First-principles data

HSE predicts that AgAlTe2 (I-42d) has a computed band-gap energy of 2.08 eV. In experiments on AgAlTe2 (I-42d), the band gap is 2.27 eV (chalcopyrite, direct).

B3LYP predicts that defect chalcopyrite HgGa$_2$S$_4$ (geometry: r2SCAN) has a computed band-gap energy of 2.92 eV. In experiments on it, the band gap is 2.84 eV (single crystal, photoelectric measurements).

r²SCAN+D4 gives huntite-type GdFe$_3$(BO$_3$)$_4$ a computed band-gap energy of 1.93 eV.

r²SCANh gives Cu$_2$CoSnS$_4$ (I$\bar{4}$2m, #121) (geometry: r2SCAN) a computed band-gap energy of 1.39 eV.

r²SCAN+D4 predicts that 3R-ZrCl$_2$ has a computed band-gap energy of 1.04 eV.

HSE06+D3 gives LiCuVO4 (Imma) a computed band-gap energy of 3.29 eV. In the lab, it shows an optical gap of 2.15 eV (single crystal, along b, ellipsometry on cooling).

PBE+D3 gives 1T-ZrSe$_2$ (P$\bar{3}$m1, #164) a computed band-gap energy of 0.00 eV. In the lab, ZrSe2 (P-3m1) shows an optical gap of 1.2 eV (nominal composition, actually Se-deficient, optical measurements).

revPBE predicts that ZrSeS (P3m1, #156) (remark: it relaxed far from the starting structure) has a computed band-gap energy of 0.81 eV. As measured, ZrSeS (alloy, P-3m1) has a band gap of 1.32 eV (optical absorption).